Calculated properties

Within r²SCAN, Ag1 Li1 O4 Si1 Zn1 [Pc] is found to have a net moment of 0.00 μB/atom. Within r²SCAN, YCo3Ni2 [P6/mmm] is found to have a mean surface energy of the equilibrium shape of 2.06 J/m², a share of the equilibrium shape on its main form of face of 31 %, a flatness of the equilibrium shape of 1, an elongation of the equilibrium shape of 1.14, a sphericity of the equilibrium shape of 0.97 and a formation energy of a 5 nm particle of 0.070 eV per atom. Within r²SCAN+U+rVV10, Fe(NO3)F [Pna21] is found to have a density of 2.93 g/cm³. Within LDA, C8 Ca1 Hf15 N8 [Pm] is found to have a density of 12.99 g/cm³, an energy above competing phases of 15 meV/atom and a states at Fermi level of 0.17 per eV per atom. the Ge1 Li2 Mg1 Se4 (010) surface [Pmn2_1] was studied in r²SCAN+rVV10, where its ionization energy equals 5.93 eV. Cs11TlBi4O12 [R3] was studied in HSE06, where its volume equals 29.1 Å³/atom. Within r²SCAN, the cementite-type triiron boride (100) surface is found to have a surface energy of 2.93 J/m2. A neutral vacant palladium site (Va_Pd) in alpha-PdSn2 was studied in r²SCAN, where its change of the net moment by a vacancy equals 0.00 μB. Within r²SCAN, the Ir1 Ni1 P6 (301) surface [Pn-3] is found to have a surface energy of 1.25 J/m2. ordered MgSe0.5S0.5 [P-4m2] was studied in r²SCAN, where its shear modulus equals 19 GPa and its Young's modulus equals 52 GPa. Within r²SCAN, the Co1 Fe2 Sn3 (110) surface [Cmmm] is found to have a work function of 4.30 eV. Within HSE06 with spin-orbit coupling where it matters, at 300 K, CdBeS2 [I-42d] is found to have a density-of-states mass of the holes in HSE06 of 0.85 mₑ. Cr1 N2 Ti1 [I4_1/amd] was studied in r²SCAN, where its bulk modulus equals 276 GPa. the Ag3 In1 S6 Sb2 (10-11) surface [R3] was studied in r²SCAN+rVV10 (remark: may be polar), where its surface energy equals 0.64 J/m2. CuAl4P7 [I41/a] was studied in r²SCAN+rVV10, with faces that a learned potential relaxed and DFT didn't, where its formation energy of a 5 nm particle, from slabs that a learned potential relaxed and DFT didn't equals -0.270 eV per atom. As24 Be1 Mg11 Si11 Sn1 [P1] was studied in r²SCANh, where its density equals 3.73 g/cm³ and its energy above competing phases equals 14 meV/atom. SrCa3O4 [Pm-3m] was studied in HSEsol, where its calculated band gap equals 4.88 eV. Within the RPA on parting layers (on PBEsol's orbitals, with r²SCAN+rVV10's spacing and relaxation), NaAlSnP2 [R3m] is found to have an exfoliation energy by the RPA of 78.0 meV/Å². Within r²SCAN+U, Co1 Cs2 O12 Te3 [R-3m] is found to have a calculated least direct gap of 1.45 eV. Within r²SCAN, Ag1 O6 Sb2 [Imma] (remark: the magnetic order is undecided) is found to have a largest atomic moment of 0.31 μB, a magnetisation of 0.09 T and a lead of parallel spins over the best other order of 1 meV per magnetic atom. Ga8 Pd3 Y3 [Immm] was studied in r²SCAN, where its shear modulus equals 60 GPa and its Young's modulus equals 150 GPa. Within a learned potential (on structures that it relaxed and DFT didn't), BeCr2O4 [Pnma] (ion: Cu, by: interstitial, directions: 1) is found to have a migration barrier for interstitial Cu along the easiest path, by a learned potential of 1.67 eV. Within HSE06, ZnCN2 (zinc cyanamide) [I-42d] is found to have an energy of formation of -0.09 eV/atom. Within r²SCAN, the (001) surface of ZrPtAu2 [Pmmn] is found to have an adsorption energy of whole H2 in r2SCAN of -0.23 eV. Cs2NaGdHF5 [Amm2] was studied in an estimate of Ce³⁺'s light (r²SCAN+U ΔSCF and a learned potential's force constants), where its estimated Stokes shift of Ce³⁺ equals 0.31 eV and its estimated width of each of Ce³⁺'s two emission bands at 300 K equals 309 meV. Within r²SCAN, Pd3 Te2 [Cmcm] is found to have a bulk modulus of 115 GPa. N3 W1 Y1 [Iba2] was studied in HSE06, where its calculated band gap equals 2.22 eV. the Ag1 O6 Sr1 Ta1 Ti1 (01-12) surface [R3] was studied in r²SCAN, where its surface energy equals 1.07 J/m2. Within r²SCAN, Mg1 O8 Pd6 [Fm-3m] is found to have an energy of formation of -0.85 eV/atom. Cu2 Si1 Te3 [Cc] was studied in r²SCAN, where its bulk modulus equals 58 GPa. The (130) surface of K3Al5Te8 [C2] was studied in r²SCAN+rVV10, where its surface energy equals 0.38 J/m2. Within HSE06, ordered CdTe0.8S0.2 [R3m] is found to have a calculated band gap of 1.13 eV.